Simulation summary

When VWS4 (space group P-6m2) is calculated with PBE+D3(BJ), the mass density is 5.937 g/cc, the mean nearest-neighbor separation is 2.373 Å, the a-axis lattice constant is 3.146 Å, the unit-cell parameter c is 11.84 Å and the ⟨dNN⟩ (V site, 6-fold coordination) is 2.342 Å.
We ran r²SCAN on Hf4Ti2CN5 (space group P-3m1) and found that its mass density is 11.16 g/cc, its mean nearest-neighbor separation is 2.210 Å, its a-axis lattice constant is 3.093 Å, its unit-cell parameter c is 16.01 Å and its ⟨dNN⟩ (Ti site, 6-fold coordination) is 2.190 Å.
When CdGeNBi (space group P3m1) is calculated with GGA-PBE, the mass density is 7.036 g/cc, the mean nearest-neighbor separation is 2.211 Å, the a-axis lattice constant is 4.015 Å, the unit-cell parameter c is 6.899 Å and the ⟨dNN⟩ (Bi site, 4-fold coordination) is 2.831 Å.
When Pd (Fm-3m) is measured, the density is 12.02 g/cm³ (at STP) and a = 3.89 Å (fcc). We ran GGA-PBEsol on Pd (space group Fm-3m) and found that its mass density is 12.11 g/cc, its mean nearest-neighbor separation is 2.743 Å, its a-axis lattice constant is 3.879 Å and its ⟨dNN⟩ (Pd site, 12-fold coordination) is 2.743 Å.
We ran GGA-PBE on cubic PbHfO3 (space group Pm-3m) (started as Pmmm) and found that its mass density is 9.976 g/cc, its mean nearest-neighbor separation is 2.254 Å, its a-axis lattice constant is 4.164 Å and its minimum pair distance r_min around Pb sites is 2.944 Å.
We ran GGA-PBE on Sn2ZnTe3 (space group P-3m1) and found that its mass density is 6.428 g/cc, its mean nearest-neighbor separation is 3.055 Å, its a-axis lattice constant is 4.372 Å, its unit-cell parameter c is 10.70 Å and its ⟨dNN⟩ (Zn site, 6-fold coordination) is 2.952 Å.
We ran r²SCAN on CdSnSTe (space group P4/mmm) and found that its mass density is 6.120 g/cc, its mean nearest-neighbor separation is 2.879 Å, its a-axis lattice constant is 4.292 Å, its unit-cell parameter c is 5.758 Å and its ⟨dNN⟩ (Cd site, 6-fold coordination) is 2.983 Å.
When PbSnSb2 (space group R3m) is calculated with PBE+D3(BJ), the mass density is 5.902 g/cc, the mean nearest-neighbor separation is 2.863 Å, the a-axis lattice constant is 4.441 Å, the unit-cell parameter c is 28.14 Å and the average distance from the Sb site to its first coordination shell is 2.904 Å.
When CdZn4O5 (space group I-4m2) is calculated with r²SCAN, the mass density is 5.945 g/cc, the mean nearest-neighbor separation is 2.000 Å, the a-axis lattice constant is 3.280 Å, the unit-cell parameter c is 23.56 Å and the ⟨dNN⟩ (Cd site, 4-fold coordination) is 2.192 Å.
When InGaAl2Se6 (space group R3) is calculated with GGA-PBE, the mass density is 5.197 g/cc, the mean nearest-neighbor separation is 2.580 Å, the a-axis lattice constant is 6.638 Å, the unit-cell parameter c is 17.89 Å and the ⟨dNN⟩ (Se site, 4-fold coordination) is 2.655 Å.
When VMoS4 (space group P-6m2) is calculated with PBE+D3(BJ), the mass density is 4.514 g/cc, the mean nearest-neighbor separation is 2.372 Å, the a-axis lattice constant is 3.146 Å, the unit-cell parameter c is 11.80 Å and the ⟨dNN⟩ (V site, 6-fold coordination) is 2.346 Å.
We ran r²SCAN on Hf3TiO8 (space group P-4m2) and found that its mass density is 9.226 g/cc, its mean nearest-neighbor separation is 2.013 Å, its a-axis lattice constant is 3.521 Å, its unit-cell parameter c is 10.33 Å and its ⟨dNN⟩ (Ti site, 4-fold coordination) is 1.979 Å.
In the lab, unstrained CsCdF3 (perovskite (cubic), Pm-3m) shows a density of 5.639 g/cm³ (298 K, X-ray). When cubic perovskite CsCdF3 (+3.6% uniaxial strain parallel to [001]) is calculated with r²SCAN, the mass density is 5.452 g/cc, the mean nearest-neighbor separation is 2.429 Å, the minimum first-shell distance around Cd is 2.225 Å, the longest Cd–neighbour distance in the first coordination sphere is 2.325 Å and the average lateral strain is -0.830 %.
When HgZnTe2 (space group P3m1) is calculated with GGA-PBE, the mass density is 6.532 g/cc, the mean nearest-neighbor separation is 2.737 Å, the a-axis lattice constant is 4.525 Å, the unit-cell parameter c is 7.471 Å and the ⟨dNN⟩ (Te site, 4-fold coordination) is 2.784 Å.
As measured, TiAs (P63/mmc) has a = 3.64, c = 6.15 Å (β, NiAs type). When NiAs-type TiAs (space group P6_3/mmc) (initialized in the NiAs-type phase) is calculated with GGA-PBE, the mass density is 5.729 g/cc, the mean nearest-neighbor separation is 2.611 Å, the a-axis lattice constant is 3.671 Å, the unit-cell parameter c is 6.100 Å and the minimum pair distance r_min around Ti sites is 2.611 Å.
We ran GGA-PBEsol on CoRu3Ge2Si2 (space group Pm) and found that its mass density is 8.664 g/cc, its mean nearest-neighbor separation is 2.408 Å, its a-axis lattice constant is 5.781 Å, its b lattice parameter is 2.972 Å, its unit-cell parameter c is 6.288 Å and its conventional unit-cell parameter β is 90.31 deg.
We ran PBE+D3(BJ) on Bi3InSe3Te3 (space group R3m) and found that its mass density is 7.532 g/cc, its mean nearest-neighbor separation is 2.959 Å, its a-axis lattice constant is 4.243 Å, its unit-cell parameter c is 57.76 Å and its ⟨dNN⟩ (In site, 6-fold coordination) is 3.006 Å.
We ran GGA-PBEsol on Cd3In (space group Pm-3m) and found that its mass density is 8.532 g/cc, its mean nearest-neighbor separation is 3.145 Å, its a-axis lattice constant is 4.448 Å and its ⟨dNN⟩ (Cd site, 12-fold coordination) is 3.145 Å.
In the lab, MgTe (P63mc) shows a density of 3.85 g/cm³ (wurtzite) and a = 4.52, c = 7.33 Å (wurtzite). We ran GGA-PBEsol on wurtzite MgTe and found that its mass density is 3.784 g/cc, its mean nearest-neighbor separation is 2.786 Å, its a-axis lattice constant is 4.559 Å, its unit-cell parameter c is 7.408 Å and its ⟨dNN⟩ (Mg site, 4-fold coordination) is 2.787 Å.
When Ru6GeAs (space group R-3m) is calculated with GGA-PBEsol, the mass density is 11.33 g/cc, the mean nearest-neighbor separation is 2.489 Å, the a-axis lattice constant is 4.254 Å, the unit-cell parameter c is 21.16 Å and the ⟨dNN⟩ (As site, 8-fold coordination) is 2.516 Å.
As measured, H4AlNF4 (I4/mcm) has a = 5.078, c = 12.715 Å. When H4AlNF4 (space group I4/mcm) is calculated with PBE+D3(BJ), the mass density is 2.410 g/cc, the mean nearest-neighbor separation is 1.418 Å, the a-axis lattice constant is 5.110 Å, the unit-cell parameter c is 12.77 Å and the ⟨dNN⟩ (Al site, 6-fold coordination) is 1.824 Å.
We ran r²SCAN on Hg2Cd4Se5Te (space group P3m1) and found that its mass density is 6.294 g/cc, its mean nearest-neighbor separation is 2.684 Å, its a-axis lattice constant is 4.405 Å, its unit-cell parameter c is 21.56 Å and its ⟨dNN⟩ (Cd site, 4-fold coordination) is 2.686 Å.
When KSnAs (space group P6_3/mmc) is calculated with GGA-PBEsol, the mass density is 3.938 g/cc, the mean nearest-neighbor separation is 3.070 Å, the a-axis lattice constant is 4.759 Å, the unit-cell parameter c is 10.01 Å and the ⟨dNN⟩ (Sn site, 3-fold coordination) is 2.748 Å.
Experimentally, PrTl3 (Pm-3m) has a = 4.752 Å (diffraction). We ran GGA-PBE on PrTl3 (space group Pm-3m) (remark: not the ground state) and found that its mass density is 10.92 g/cc, its mean nearest-neighbor separation is 3.435 Å, its a-axis lattice constant is 4.858 Å and its ⟨dNN⟩ (Pr site, 12-fold coordination) is 3.435 Å.
We ran PBE+D3(BJ) on AlIn5N6 (space group P-6m2) and found that its mass density is 5.008 g/cc, its mean nearest-neighbor separation is 2.031 Å, its a-axis lattice constant is 3.516 Å, its unit-cell parameter c is 21.21 Å and its ⟨dNN⟩ (In site, 3-fold coordination) is 2.031 Å.
We ran GGA-PBE on Ag3NbSe4 (space group P-43m) and found that its mass density is 4.976 g/cc, its mean nearest-neighbor separation is 2.548 Å, its a-axis lattice constant is 6.252 Å and its ⟨dNN⟩ (Ag site, 4-fold coordination) is 2.643 Å.
We ran GGA-PBEsol on CdHgZnSe3 (space group P3m1) and found that its mass density is 6.453 g/cc, its mean nearest-neighbor separation is 2.542 Å, its a-axis lattice constant is 4.196 Å, its unit-cell parameter c is 10.38 Å and its ⟨dNN⟩ (Se site, 4-fold coordination) is 2.582 Å.
We ran GGA-PBE on ZrNiGe2Si2 (space group F222) and found that its mass density is 6.115 g/cc, its mean nearest-neighbor separation is 2.688 Å, its a-axis lattice constant is 5.053 Å, its b lattice parameter is 8.200 Å, its unit-cell parameter c is 9.211 Å and its ⟨dNN⟩ (Zr site, 10-fold coordination) is 2.780 Å.
When Sr2ZnWS6 (space group Fm-3m) is calculated with GGA-PBE, the mass density is 4.581 g/cc, the mean nearest-neighbor separation is 2.589 Å, the a-axis lattice constant is 9.635 Å and the ⟨dNN⟩ (Zn site, 6-fold coordination) is 2.441 Å.
We ran GGA-PBEsol on Sr3HfZr2O9 (space group Cmmm) and found that its mass density is 6.072 g/cc, its mean nearest-neighbor separation is 2.230 Å, its a-axis lattice constant is 5.828 Å, its b lattice parameter is 17.48 Å, its unit-cell parameter c is 4.121 Å and its average distance from the Sr site to its first coordination shell is 2.913 Å.
Measurements on As2O3 (arsenolite, Fd-3m) find a density of 3.87 g/cm³ (298 K, X-ray density). When As2O3 (space group P4_2/mcm) is calculated with r²SCAN, the mass density is 5.255 g/cc, the mean nearest-neighbor separation is 2.126 Å, the a-axis lattice constant is 4.943 Å, the unit-cell parameter c is 5.117 Å and the ⟨dNN⟩ (As site, 6-fold coordination) is 2.144 Å.
When Mo2SSe3 (space group P-3m1) (P-3m1 order with 5% unlike pairs) is calculated with PBE+D3(BJ), the mass density is 6.678 g/cc, the mean nearest-neighbor separation is 2.486 Å, the a-axis lattice constant is 3.244 Å and the unit-cell parameter c is 25.14 Å.